Simulation summary

Calculations on orthorhombic stannous sulfide(010) surface (Pnma) (slab thickness = 4.0 Å) with GGA-PBEsol yield a calculated E<sub>g</sub> of 1.2 eV. In experiments on bulk SnS (alpha-SnS, orthorhombic Pnma), the band gap is 1.05 eV.